Simulation summary

AgBiP2S6 (P-1, No. 2)
functional: DFT-r2SCAN
lattice constant b: 7.343 Å
lattice constant c: 9.809 Å
cell angle α: 93.85 degrees
cell angle β: 90.34 degrees
cell angle γ: 96.10 degrees
experimental value: a = 6.383, b = 7.144, c = 9.537 Å (single crystal, 298 K, single-crystal X-ray diffraction, on the paper's own axes)